Within EAM (force field), Mg3Pd [#221] is found to have a volume of 20.3 Å³/atom. In the lab, Mg3Pd (P63cm) shows a volume of 19.39 Å³/atom (293 K, diffraction).
Within PET-OMAD-S (machine-learned potential), ordered In0.375Al0.5Ga0.125As [#38] is found to have a bulk modulus of 61 GPa.
Within PBEsol, Nb2CN [P4/mmm] is found to have a volume of 10.7 Å³/atom.
Neutral antisite Se on the In sublattice (Se_In) (next to 4 Se and 2 Te) in ordered InTe0.5Se0.5 [#123] (32 atoms per supercell) was studied in PBE, where its density of states within about 0.4 eV of the Fermi level equals 0.384 states/eV per atom.
HfNb2WO8 [Pmmm] was studied in PBEsol (remark: doubtful: the cell and its end members may not have kept one structure), where its energy of mixing from HfNb3O8 and HfW3O8 in the Pmmm structure equals 8.193 meV/atom.
ordered CdS0.6Te0.4 [#119] was studied in Stillinger-Weber (force field), where its lowest optical phonon at the zone centre (negative if imaginary) equals 51.11 cm⁻¹.
Within PBEsol+D3(BJ), MgZnSi2As4 [I-4] is found to have a hole mass (harmonic mean over directions) of 0.174 m_e.
ordered Sn0.5Si0.5O2 (010) [#65] (6.4 Å slab) was studied in LAK, where its electron affinity equals 5.58 eV.
Within MACE-MPA-0 (machine-learned potential), CdCa2C3N6 [#12] is found to have a volume of 14.6 Å³/atom.
Within PBEsol, Al4As3P [P-43m] is found to have a hole mass (harmonic mean over directions) of 0.254 m_e, a shear modulus (Hill average) of 41.13 GPa, a Young's modulus (Hill average) of 104.5 GPa, a highest zone-centre vibration of the computed cell of 395.7 cm⁻¹, an energy of mixing from AlP and AlAs in the F-43m structure of 5.167 meV/atom and a Poisson's ratio (Hill average) of 0.271.
An As-for-S substitution (As_S) in wurtzite cadmium monosulfide [#186] (doped with 25% arsenic and biaxially strained by -0.8% in the (0001) plane) was studied in PBE, where its lattice constant a equals 4.167 Å, its lattice constant c equals 7.131 Å, its mean distance from the doped site to its 4 nearest neighbours equals 2.689 Å and its change in volume per atom equals 3.607 %.
r-boron nitride [#160] was studied in rev-vdW-DF2, where its lattice constant a equals 2.511 Å and its lattice constant c equals 9.713 Å. In the lab, it shows a = 2.504, c = 10.01 Å (rhombohedral, hexagonal axes).
Within HSE06@PBE, a 2D form of MoZrTeO8 [#156] (layer count 2) is found to have a calculated smallest direct gap of 5.154 eV.
InAgI4 [#10] was studied in PET-OMAD-S+D3(BJ) (machine-learned potential) (remark: without LO-TO splitting), where its top optical phonon equals 159 cm-1.
Substitutional In (In_Au) in 2H-gold (sublattice concentration 1/36) was studied in vdW-DF-cx (remark: doubtful: it includes the strain energy of another functional's geometry), where its substitution energy equals -0.32 eV.
rocksalt hafnium(III) nitride (001) [#225] (6.7 Å slab) was studied in WC, where its calculated band gap equals 0.00 eV. In the lab, bulk HfN (Fm-3m) shows a band gap of 0 eV (a metal, no gap).
CaKCO3F (11-20) [#187] (7.7 Å slab) was studied in LDA, where its calculated smallest direct gap equals 3.771 eV.
BiAlNi2 (100) [#31] (5.9 Å slab) was studied in PBE (remark: doubtful: it includes the strain energy of another functional's geometry), where its surface energy equals 0.93 J/m2.
Within RPBE, the (010) surface of TiNbSi4 [Amm2] (3.5 Å film) is found to have a density of states within about 0.2 eV of the Fermi level of 0.952 states/eV per atom.
A (10-10) slab of aluminium nitride (roughly 14 angstroms thick) was studied in PBE, where its ionization energy equals 5.62 eV.
Within rSCAN, a Sn-for-Al substitution (Sn_Al) in ordered Ga0.5Al0.5P0.5As0.5 [#160] (sublattice concentration 1/7) (remark: doubtful: it includes the strain energy of another functional's geometry) is found to have a substitution energy of 2.38 eV.
A neutral Si-on-Hf antisite in HfTiSi4 [Amm2] (30-atom cell, from the pure elements) was studied in rev-vdW-DF2 (remark: doubtful: it includes the strain energy of another functional's geometry), where its defect formation energy equals 4.34 eV.
InKTe2 (101) [#140] (5.7 Å slab) was studied in AM05, where its electron affinity equals 2.38 eV.
Within PBEsol, the (001) surface of orthorhombic LaGaO3 [Pnma] (11.0 Å film) is found to have an ionization energy of 6.14 eV.
C38-type manganese aluminum germanide was studied in LDA, where its net moment equals 0.55 μB/atom. Measurements on MnAlGe (P4/nmm) find a saturation moment per atom of 0.567 μB (Cu2Sb type).
The (100) surface of Ti2CN [Pmmn] (7.5 Å film) was studied in PBEsol, where its work function equals 3.67 eV.
C substituting for N (site 4 of 6) in InAl5N6 [P3m1] (16.7% C) was studied in HSE06, where its calculated widest gap near the Fermi level equals 0.270 eV and its calculated gap between filled and empty levels equals 0.000 eV.
Within rigid-ion Morse (force field), ZrTiO4 [P21212] is found to have a volume of 11.5 Å³/atom.
A Ge-for-Sb substitution (Ge_Sb) in MnCuSb [#119] (sublattice concentration 1/8) was studied in PBEsol, where its lattice constant a equals 4.233 Å, its lattice constant c equals 5.849 Å, its mean distance from the doped site to its 4 nearest neighbours equals 2.499 Å and its change in volume per atom equals -1.978 %.
A neutral Ta monovacancy (V_Ta) (next to 2 Ge, 3 Si and 6 Ta) in ordered Ta5Ge1.5Si1.5 [#42] (32-atom host supercell, chemical potentials taken from the elemental phases) was studied in AM05 (remark: doubtful: it includes the strain energy of another functional's geometry), where its defect formation energy equals 3.15 eV.
Within PBEsol, ZnMg2O3 (10-10) [#164] (7.8 Å slab) (remark: doubtful: the gap is so narrow that the bands may be crossed or inverted) is found to have a calculated band gap of 0.11 eV.
Within PET-OMat-S (machine-learned potential), a neutral N monovacancy (V_N) (4-fold site) in GaB2N2As [#8] (36-atom host supercell, chemical potentials taken from the elemental phases) is found to have a defect formation energy of 3.36 eV.